Calculated properties

Crystal  Space group  Case  Theory  Remark  ΔH<sub>f</sub> [eV atom⁻¹]  lab value
BaSr4Au2O8  I4/mmm  -  PBEsol  -  -2.07  -
Hf2Zr2SiC2  Cmcm  -  PBEsol  -  -0.85  -
Cu2 Ga1 Pt1 Sc4  #166  -  r²SCAN  -  -0.69  -
Al1 Ge2 Sb1  #122  -  HSE06  -  0.01  -
Co4GaSe8  F-43m  -  r²SCAN  -  -0.39  -
Ru1 Sc6 Se2  #189  -  PBEsol  -  -0.88  -
As1 Fr1 Se3  #4  -  rMS-RPBEl  doubtful: it includes the strain energy of another functional's geometry  -0.48  -
Sn3Ge5Se8  Cm  -  LDA  doubtful: it includes the strain energy of another functional's geometry  -0.28  -
BaI4  P-1  -  optB88-vdW  doubtful: it includes the strain energy of another functional's geometry  -1.65  -
As4 Co3 Ir1 Ti4  #215  -  PBEsol  -  -0.87  -
Ag1 Li1 Ni4 Zr4  #83  -  optPBE-vdW  -  -0.36  -
ordered HfNbSe<sub>0.5</sub>S<sub>1.5</sub>Te<sub>2</sub>  #1  -  MACE-MPA-0 (machine-learned potential)  doubtful: it includes the strain energy of another functional's geometry  -0.92  -
Ag1 F2 H1  #166  -  revTPSS  doubtful: it includes the strain energy of another functional's geometry  -1.10  -
C6NH6Br3  P21/m  -  r²SCAN+D3(BJ)  -  -0.20  -
scandium antimonide (ScSb)  #194  -  WC  doubtful: it includes the strain energy of another functional's geometry  -0.99  ScSb (Fm-3m): formation enthalpy -224 kJ/mol (298 K, direct synthesis calorimetry)
Co2Pd2PtMn4  C2/m  -  MACE-MPA-0 (machine-learned potential)  -  -0.05  -
Al1 B7 Sb8  #44  -  PBEsol  -  0.52  -
ordered Zr<sub>2</sub>Ta<sub>0.5</sub>Nb<sub>0.5</sub>Si<sub>2</sub>  #83  -  PBEsol  -  -0.92  -
Al2 Ti3 Zn1  #123  -  PET-OMat-S (machine-learned potential)  -  -0.35  -
ordered Cs<sub>1.5</sub>Rb<sub>0.5</sub>Te<sub>0.5</sub>S<sub>0.5</sub>Se<sub>2</sub>  #8  -  HSE06  -  -0.90  -
Ag1 Au1 Sn8  #13  -  LDA  doubtful: it includes the strain energy of another functional's geometry  -0.04  -
S5 Sn6  #12  -  PET-OMAD-S (machine-learned potential)  -  -0.36  -
Bi1 Sb5 Se1 Te8  #8  two-dimensional crystal, 1 layer  mBEEF  doubtful: it includes the strain energy of another functional's geometry  -0.13  -
Al4 As2 Ga1 In1 Sb4  #8  -  PET-OMAD-S (machine-learned potential)  -  -0.17  -
Ca1 Ir1 Rh1 Sn2  #129  -  vdW-DF3-opt1  doubtful: it includes the strain energy of another functional's geometry  -0.55  -
As1 S1 Sb1 Sn2 Te4  #12  -  r²SCAN+rVV10  doubtful: it includes the strain energy of another functional's geometry  -0.18  -
Sb3 Te1 Y4  #65  -  HSE06  doubtful: it includes the strain energy of another functional's geometry  -1.48  -
Ag3 Au1 In4 O8  #166  -  HSE06  -  -1.07  -
Cd4SnGe3As8  C2  -  PET-MAD-S 1.6 (machine-learned potential)  -  -0.15  -
Co1 Rh1  #99  -  BEEF-vdW  doubtful: it includes the strain energy of another functional's geometry  0.09  -
wurtzite-stannite Cu<sub>2</sub>HgGeS<sub>4</sub>  -  -  WC  doubtful: it includes the strain energy of another functional's geometry  -0.41  -
rutile hafnia  -  -  MACE-MPA-0+D3(BJ) (machine-learned potential)  -  -3.76  HfO2 (phase not stated): formation enthalpy -271.5 kcal/mol (298 K)